When Cu1 Gd2 Rb1 S4 [Cmcm] is calculated with PBE+U, the average volume per atom is 24.4 Å^3/atom. Experiment gives it a volume of 23.69 Å³/atom (153 K, diffraction).
When PtCuAl2 [P2/m] is calculated with EAM (force field) (remark: doubtful: it relaxed to a cell whose proportions differ from the given one's by over 8%), the average volume per atom is 14.3 Å^3/atom.
When hexagonal perovskite RbNiCl3 (-2.25% biaxial strain in the (0001) plane, other dimensions held) is calculated with DFT-r2SCAN (remark: doubtful), the hole effective mass (harmonic mean over directions) is 1.304 mₑ.
When GdIr4B4 [P42/n] is calculated with PBE+U, the lattice parameter along the a axis is 7.658 angstrom and the lattice constant c is 3.989 angstrom. As measured, it has a = 7.571, c = 3.979 Å (NdCo4B4 type, X-ray diffraction).
When O3 Sn1 Zn1 [C2/m] (+1% uniaxial strain along [010]) is calculated with rigid-ion Morse (force field), the E_strained − E_unstrained is 0.882 meV/atom and the uniaxial tensile stress (negative in compression) is 2.320 GPa.
When Hf1 O4 Zr1 [Cmmm] (-0.8% uniaxial strain along [001]) is calculated with GW (G₀W₀@PBE), the calculated minimum direct band gap is 5.239 eV.
When Ag1 Cu1 N1 [P-6m2] is calculated with rSCAN (remark: doubtful: it includes the strain energy of another functional's geometry), the energy relative to the P63/mmc phase is -179.7 meV/atom.
We ran DFT-PBEsol on Ga1 In3 O8 Zn2 [R-3m] and found that its ε_s is 11.8.
When Mo1 Se9 W2 [Cmmm] is calculated with LAK (remark: doubtful: it includes the strain energy of another functional's geometry), the E_form is 0.26 eV per atom.
We ran DFT-PBE on La1 Pb3 [Pm-3m] (on the lattice of LaSn3) (remark: doubtful) and found that its average Fermi velocity is 5.359 10⁵ m/s.
We ran DFT-PBEsol on Ag3 Pd1 Sn4 [P2/m] and found that its volumetric mass density is 8.683 g/cc, its mean nearest-neighbour (NN) spacing is 2.750 angstrom, its lattice parameter along the a axis is 5.545 angstrom, its unit cell dimension b is 4.234 angstrom, its lattice constant c is 7.371 angstrom and its β (conventional cell) is 90.06 degrees.
When Co2 Fe2 Lu1 Pb2 [Pnnm] is calculated with DFT-PBE, the E_form is 0.19 eV per atom.
We ran DFT-HSE06 on Ge1 O4 Zr1 [I-4m2] and found that its calculated band gap is 4.47 eV.
When Br3 Cl3 Cs2 Pb2 [P4mm] is calculated with HSE03, the calculated minimum direct band gap is 2.060 eV. As measured, CsPbBr1.5Cl1.5 (alloy, Pnma) has a band gap of 2.6 eV (diffuse reflectance).
We ran PET-OMAD-S (machine-learned potential) on Pb1 S1 Se1 Zn1 [R3m] (remark: without LO-TO splitting) and found that its highest-frequency Γ mode without LO–TO splitting is 215 cm^-1.
When N4 Nb1 Ta1 Zr2 [Pmm2] (+2% biaxial strain in the (001) plane, other dimensions held) is calculated with LDA (VWN), the density of states within about 0.2 eV of the Fermi energy is 0.341 states/eV per atom.
We ran DFT-PBEsol on Hg2 S1 Se1 [P3m1] (+1.2% biaxial strain in the (0001) plane) and found that its lattice parameter along the a axis is 4.305 angstrom, its lattice constant c is 6.887 angstrom, its volumetric mass density is 7.694 g/cc, its mean nearest-neighbour (NN) spacing is 2.592 angstrom, its shortest bond length from Hg to its first coordination sphere is 2.565 angstrom and its largest Hg–ligand distance in the first coordination shell is 2.680 angstrom.
When I6 Na1 Sn2 Tl1 [P4/mmm] is calculated with DFT-r2SCAN (remark: doubtful: it includes the strain energy of another functional's geometry), the E_form is -0.73 eV per atom.
We ran PBE+D3 on As2 Ba1 [P6/mmm] and found that its density of states within about 0.2 eV of the Fermi energy is 0.476 states/eV per atom.
We ran PET-MAD-S 1.6 (machine-learned potential) on Ge2 Si1 Sn1 [R3m] (-3% biaxial strain in the (0001) plane) and found that its E_strained − E_unstrained is 19.03 meV/atom and its average in-plane stress (tensile positive) is -4.263 GPa.
We ran SevenNet-l3i5 (machine-learned potential) on Ge1 O6 Si2 [C2] (-2.4% biaxial strain in the (001) plane) and found that its average volume per atom is 13.1 Å^3/atom.
We ran DFT-PBEsol on ZnHg3S3Te [Pmm2] (on the lattice of CdHg3S3Te) and found that its mean nearest-neighbour (NN) spacing is 2.686 angstrom and its mean Zn-site bond distance (CN = 6) is 2.723 angstrom.
We ran GFN1-xTB (tight binding) on S1 Se7 Sn1 W3 [P3m1] (-2.4% biaxial strain in the (0001) plane) (remark: doubtful: it relaxed to a cell whose proportions differ from the given one's by over 8%) and found that its average volume per atom is 18.6 Å^3/atom.
We ran MACE-MPA-0 (machine-learned potential) on Cu1 Ga1 O2 [R3m] and found that its wavenumber of the lowest-lying optical phonon at the Brillouin zone centre (negative if imaginary) is 84.41 cm^-1.
We ran DFT-PBEsol on rocksalt NbN and found that its average Fermi velocity is 9.000 10⁵ m/s.
We ran PET-OMat-S+D3(BJ) (machine-learned potential) on Al2 As1 Sb1 [P3m1] and found that its E_form is -0.19 eV per atom.
We ran revPBE on KLaTi2O6 [Amm2] and found that its average volume per atom is 12.7 Å^3/atom.
When La1 Mn1 Si2 [Cmcm] (+1% biaxial strain in the (010) plane) is calculated with DFT-PBEsol, the magnetic moment per atom is 0.45 Bohr magnetons per atom. In the lab, La1 Mn1 Si2 (Cmcm) shows a net moment of 0.45 μB/atom (extrapolated to infinite field, at 4.2 K, by magnetic measurements, on a polycrystal).
We ran DFT-r2SCAN on Ag2 Ni1 Sn1 [P4/nmm] and found that its density of states within about 0.2 eV of the Fermi energy is 0.423 states/eV per atom.
When Y3VO7 [C2221] is calculated with PBE+U, the magnetic moment per atom is 0.00 Bohr magnetons per atom.
When Be3 Na2 S4 [P-6m2] is calculated with GW (G₀W₀@PBEsol), the calculated minimum direct band gap is 4.073 eV.
When Hf1 O9 Pb3 Zr2 [P3m1] (+3% biaxial strain in the (0001) plane, other dimensions held) is calculated with LAK, the electron effective mass m* is 0.41 mₑ.